Computed values

PBE0 predicts that K2Cd(CN)4 in Fd-3m has a second-order elastic constant C33 of 21.3 GPa, a second-order elastic constant C44 of 3.1 GPa and a second-order elastic constant C66 of 3.1 GPa.

BEEF-vdW predicts that fcc palladium hydride has an incompressibility of 158 GPa. Experimentally, PdH (Fm-3m) has a bulk modulus of 130 GPa (298 K, DAC XRD compression).

AM05 gives La3S4 in I-43d a second-order elastic constant C33 of 130 GPa, a second-order elastic constant C44 of 35.0 GPa and a second-order elastic constant C66 of 35.0 GPa.

DFT-HSE06 predicts that Ni2TiAl in Fm-3m has a net magnetization of 0.16 Bohr magnetons per atom.

r2SCAN+rVV10, corrected for spin-orbit coupling gives MgCu2-type HfMo2 a formation energy of -0.17 eV/atom. In the lab, it shows a formation enthalpy of -19.2 kJ/mol (powder, high-temperature direct synthesis calorimetry).

B3LYP predicts that cubic calcium zirconate has a calculated E_g^dir of 5.64 eV.

vdW-DF3-opt2 gives brucite magnesium hydroxide a formation energy of -1.85 eV/atom. When Mg(OH)2 (P-3m1) is measured, the formation enthalpy is -924.66 kJ/mol (298 K).

r2SCAN+D3 predicts that molybdenum sesquisulfide (Mo2S3) in P21/m has an atomic volume of 16.4 Å3/atom. Measurements on Mo2S3 (P21/m) find a volume of 16.48 Å³/atom (diffraction).

HSE06+D3 predicts that BaGa2Si2O8 in C2/c has a calculated E_g^dir of 6.10 eV.

PBE+D3 predicts that CuHg(SeO3)2 in P21/c has a m_spin(Cu) of 0.60 μB.

DFT-PBEsol gives Ba2BiInSe5 in Cmc21 a calculated E_g^dir of 1.18 eV.

RPBE predicts that TlCr5Se8 in C2/m (remark: in its own antiferromagnetic order) has a net magnetization of 0.00 Bohr magnetons per atom.

r2SCAN+D3 predicts that cubic Y2O3 in Ia-3 has a second-order elastic constant C33 of 225 GPa, a second-order elastic constant C44 of 75.1 GPa and a second-order elastic constant C66 of 75.1 GPa. Measurements on it find a C44 of 74.6 GPa (single crystal, 295 K, Brillouin spectroscopy).

DFT-HSE06 gives B33 ZrPt an atomic volume of 18.9 Å3/atom. Experimentally, ZrPt (Pm-3m) has a volume of 18.13 Å³/atom (diffraction).

DFT-HSE06 gives Na3Li(SO4)2·6H2O in R3c a calculated band gap of 7.00 eV.

HSEsol gives niobium pentafluoride (NbF5) in C2/m (remark: it relaxed far from the starting structure) a calculated band gap of 7.23 eV.

HSEsol gives Ag2GeS3 in Cmc21 a calculated band gap of 1.64 eV. As measured, Ag2GeS3 (Cmc21) has a band gap of 1.98 eV (optical absorption edge).

DFT (LDA) predicts that YAP (yttrium orthoaluminate) has an atomic volume of 9.8 Å3/atom. When YAlO3 (P63/mmc) is measured, the volume is 12.34 Å³/atom (diffraction).

vdW-DF-cx predicts that tantalum pentachloride (TaCl5) in C2/m has a formation energy of -1.50 eV/atom. When TaCl5 (C2/m) is measured, the formation enthalpy is -205.05 kcal/mol (298 K, chlorination calorimetry).

RPBE predicts that fluorite-type AuIn2 has a second-order elastic constant C33 of 66.0 GPa, a second-order elastic constant C44 of 17.5 GPa and a second-order elastic constant C66 of 17.5 GPa.

LAK predicts that β-silver iodide has an a of 4.752 Å and a unit cell dimension c of 7.824 Å. Experimentally, it has a = 4.58, c = 7.494 Å (wurtzite, 298 K).

MS2 predicts that Li2Pd3B in P4332 has an atomic volume of 12.8 Å3/atom. When Li2Pd3B (P4332) is measured, the volume is 12.83 Å³/atom (diffraction).

DFT-PBEsol gives PrNi5 in P6/mmm an a of 4.909 Å and a unit cell dimension c of 3.907 Å. Experimentally, it has a = 4.948, c = 3.973 Å (CaCu5 type).

DFT-PBEsol predicts that Pb2NbO2(SeO3)2Cl in P21 has an a of 8.570 Å, a lattice parameter b of 5.407 Å, a unit cell dimension c of 10.715 Å and a β of 111.90 deg.